DFT results

A (022̄1) slab of InTa₄Se₈ (space group R3m, No. 160) was studied in r2SCAN (remark: may be polar), where its surface energy equals 0.5 J/m^2.
AcRhSi₃ (space group I4mm, No. 107) was studied in r2SCAN, where its net spin moment equals 0.0 μB per atom.
BaAgZnAlTe₄ (space group I4̄, No. 82) was studied in r²SCAN+rVV10, where its mean atomic volume equals 31 Å³/atom.
Within r2SCAN, CuZn₂AlS₄ (space group I4̄2m, No. 121) is found to have a density ρ of 3.83 g/cm³, a formation energy with respect to competing phases of 1 meV per atom and an energy of cohesion of 3.76 eV atom⁻¹.
Within r2SCAN, a (101) slab of Ti₅Ge₄ (space group Pnma, No. 62) is found to have a work function Φ of 4.2 eV.
Within r2SCAN, a (012) slab of NiPt₃Si (space group Pmma, No. 51) is found to have a surface energy of 1.7 J/m^2.
Within r2SCAN, Ca₄Ge₃Si(BO₃)₈ (space group P1̄, No. 2) is found to have a mean atomic volume of 10 Å³/atom.
Gd3O4 (space group P-3m1) was studied in r2SCAN, where its computed smallest direct band-gap energy Eg,dir equals 1.11 eV and its computed electronic band gap Eg with SOC included equals 1.03 eV.
Within HSE06, Ca₂LaGa₃HfSi₂O₁₄ (space group C2, No. 5) is found to have a static dielectric constant ε0 of 18.
Within r2SCAN, Y₂Be₂SiO₇ (space group P2₁, No. 4) is found to have a mean atomic volume of 11 Å³/atom. When Y2Be2SiO7 (P-421m) is measured, the volume is 10.50 Å³/atom (diffraction).
Within r2SCAN, La7Pt20B8 (space group I4/mmm) is found to have a density ρ of 14.09 g/cm³, a formation energy with respect to competing phases of 52 meV per atom, an energy of cohesion of 6.36 eV atom⁻¹ and a Fermi-level density of states of 0.30 per eV per atom.
sodium pyrosulfate (space group P1̄, No. 2) was studied in r2SCAN, where its density ρ equals 2.68 g/cm³, its formation energy with respect to competing phases equals 6 meV per atom and its energy of cohesion equals 4.28 eV atom⁻¹.
Co₃Ni₂Al₃ (space group P4/mmm, No. 123) was studied in r2SCAN, where its bulk modulus K equals 178 GPa.
Within r²SCAN with independent particles and HSE06's gap, at long wavelengths, NaSr₃SiS₃ (space group Pban, No. 50) (gap: HSE06, wavelength: 589, thickness: 500) is found to have a static refractive index in the independent-particle approximation of 2.33 and a Δn(ω→0) in the IPA of 0.046.
Within r2SCAN, GaSb₃O₆(PO₄)₂ (space group R3̄m, No. 166) is found to have an electronic part of the relative permittivity at the r²SCAN level of 3.21.
MgCd4O5 (space group I-4) was studied in HSE06, where its mean atomic volume equals 15 Å³/atom.
Within r²SCAN+rVV10, a (100) slab of zinc-blende aluminum antimonide is found to have a surface energy of 1.0 J/m^2.
Pd₃Au₇ (space group C2/m, No. 12) was studied in r2SCAN, where its net spin moment equals 0.0 μB per atom.
Mg₂SbN₃ (space group C2/m, No. 12) was studied in DD-r²SCANH with spin-orbit coupling, where its computed band gap equals 4.0 eV.
Within r2SCAN, AuInS2 (space group R-3m) is found to have a density ρ of 6.55 g/cm³, a formation energy with respect to competing phases of -13 meV per atom and an energy of cohesion of 3.47 eV atom⁻¹.
YZr₂CN₂ (space group P4/nmm, No. 129) was studied in r2SCAN, where its E_form equals -1.6 eV atom⁻¹.
Within HSE06, α-quartz germanium dioxide is found to have a computed smallest direct band-gap energy Eg,dir of 5.58 eV and a density ρ of 4.11 g/cm³. Measurements on it find a band gap of 6.6 eV (hexagonal, quartz type) and a density of 4.228 g/cm³ (hexagonal, α-quartz type).
NbMoGe2Sb2 (space group Pmma) was studied in r2SCAN, where its modulus of rigidity equals 82 GPa and its Young's modulus (Y) equals 204 GPa.
Ta₅Ru₁₄Sn₉ (space group I4/mmm, No. 139) was studied in r2SCAN (remark: the magnetic order is undecided), where its largest atomic magnetic moment equals 0.26 Bohr magnetons, its saturation magnetic polarisation Js equals 0.00 T, its magnitude of the spin polarisation P at the Fermi energy equals 0.00 % and its E(lowest non-FM order) − E(FM) equals -3 meV per magnetic atom.
Within r2SCAN, KPb₂BiSe₂S₂ (space group R3̄m, No. 166) is found to have a bulk modulus K of 41 GPa.
Hf₄Zr₁₆O₃₇S (space group P1, No. 1) was studied in r2SCAN, where its modulus of rigidity equals 80 GPa and its Young's modulus (Y) equals 209 GPa.
BaLaPd₄GeSi₃ (space group P4/mmm, No. 123) was studied in r2SCAN, where its E_form equals -0.8 eV atom⁻¹.
Within PBEsol, a (0001) slab of Ag₄Cd₂Al₃ (space group R3̄m, No. 166) is found to have a work function Φ of 4.4 eV.
Within derived from HSE06, and from the study of doping limits (r²SCAN, against HSE06's band edges), Li₂Mg₅N₄ (space group I4̄2m, No. 121) is found to have a separation of the n-type and p-type Fermi-level pinning energies of 0.26 eV.
A neutral Cd vacancy defect (Vac_Cd) in CdAl₂GeAs₄ (space group I4̄, No. 82) (Cd-rich) was studied in r²SCAN+rVV10, where its E_f equals 2.5 eV.
Within r2SCAN, the (112) surface of Y4Al4O11 (space group P1) (remark: may be polar) is found to have a surface energy of 1.6 J/m^2.
copper(I) sulfide (space group P2₁, No. 4) was studied in r2SCAN, where its E_form equals -0.2 eV atom⁻¹. As measured, Cu2S (phase not stated) has a formation enthalpy of -79.5 kJ/mol, or -0.275 eV/atom.